When Sn2MgCaSrBaO8 (space group P3m1) is calculated with PBE, the electron effective mass m* is 0.36 m_e.
We ran r2SCAN on VTaSc2O8 (space group I-4) (+1.5% (001) biaxial strain) (remark: doubtful) and found that its mh* (harmonic average over directions) is 2.205 m_e and its E_strained − E_unstrained is 5.878 meV/atom.
When Al2Ga3InN6 (space group P3m1) is calculated with PBEsol, the electron effective mass m* is 0.18 m_e.
We ran LAK on Hf2CaBaO6 (space group P4/mmm) and found that its calculated Eg (direct) is 4.463 eV.
We ran PBE on Cu2NiSn (space group Amm2) (remark: doubtful: it includes the strain energy of another functional's geometry) and found that its E_f is 0.0 eV atom⁻¹. In the lab, Cu2NiSn (alloy, Fm-3m) shows a formation enthalpy of -56.39 kJ/mol (298 K, tin solution drop calorimetry).
When CsPbClI2 (space group Pmmm) is calculated with PBE, the mh* (harmonic average over directions) is 0.535 m_e, the Hill shear modulus is 3.94 GPa, the modulus of elasticity (Hill average) is 10.88 GPa, the isotropic Poisson ratio (VRH) is 0.381 and the longitudinal sound velocity vl (polycrystalline) is 2.114 km s⁻¹.
When Pd3Co5 (space group P-6m2) (+1% axial strain in the [0001] direction) is calculated with MEAM (force field), the average volume per atom is 13 Å3/atom.
When calcite LuBO3 (space group R-3c) (+2% biaxial strain in the (0001) plane) is calculated with PBE+D3(BJ), the mh* (harmonic average over directions) is 1.359 m_e, the E_strained − E_unstrained is 7.832 meV/atom and the mean in-plane stress (negative in compression) is 5.428 GPa.
We ran rev-vdW-DF2 on Sn4S2SeTe (space group Pm) (-1% (001) biaxial strain) (remark: doubtful: the gap is so narrow that the bands may be inverted) and found that its electron effective mass m* is 0.24 m_e.
When Ca3P2 (space group P-3m1) (+1% uniaxial strain along [11-20]) is calculated with PBEsol, the mean lateral strain ε_lat is -0.780 %.
We ran PBEsol on CaF2-type Al2Pt and found that its E_f is -0.9 eV atom⁻¹. In the lab, Al2Pt (Fm-3m) shows a formation enthalpy of -252 kJ/mol (quoted from the de Boer and Pretorius compilations).
We ran SevenNet-l3i5 (machine-learned potential) on Ru2ZrHfO8 (space group C222) (remark: not the ground state) and found that its average volume per atom is 13 Å3/atom.
We ran LDA on Re2Ta2S5Te3 (space group Cm) and found that its calculated VBM–CBM gap is 0.0 eV.
When VReS4 (space group P-6m2) is calculated with LDA, the average DOS within approximately ±0.2 eV of the Fermi level is 0.820 states/eV per atom.
We ran PBE on BiNaS2 (space group P4/mmm) and found that its ρ is 5.272 g/cm^3 and its average nearest-neighbor distance is 2.779 angstrom.
We ran SevenNet-l3i5+D3(BJ) (machine-learned potential) on HfAl6SrO12 (space group C2) (-1.5% (001) biaxial strain) and found that its average volume per atom is 12 Å3/atom.
When NbTaNa2O6 (space group R-3) is calculated with PW91, the calculated VBM–CBM gap is 2.4 eV.
When MgCd2S2Se (space group P3m1) (-1.6% biaxial strain in the (11-20) plane) is calculated with PBEsol, the average volume per atom is 25 Å3/atom.
We ran PBEsol on Zn5S3Se2 (space group R3m) and found that its electron effective mass m* is 0.14 m_e.
We ran rSCAN on HfGe2Si3N8 (space group C2) (-1% biaxial strain in the (001) plane) and found that its calculated Eg (direct) is 2.492 eV.
We ran PET-MAD-S 1.6 (machine-learned potential) on NbLiSe3 (space group R-3c) and found that its average volume per atom is 23 Å3/atom.
When RuFeCr2N (space group P4/mmm) (+2% (110) biaxial strain) is calculated with PBEsol, the average DOS within approximately ±0.2 eV of the Fermi level is 1.246 states/eV per atom, the E_strained − E_unstrained is 15.31 meV/atom and the mean in-plane stress (negative in compression) is 11.26 GPa.
When a freestanding sheet of SnO (under an in-plane biaxial strain of +0.5%) is calculated with PBE, the E_strained − E_unstrained is 0.171 meV/atom and the mean normal membrane stress (tension positive) is 0.148 N/m.
We ran GFN1-xTB (tight binding) on Si2GeSn (space group Pmm2) (+2% uniaxial strain along [001]) and found that its E_strained − E_unstrained is 1.678 meV/atom and its tension-positive uniaxial stress is 1.150 GPa.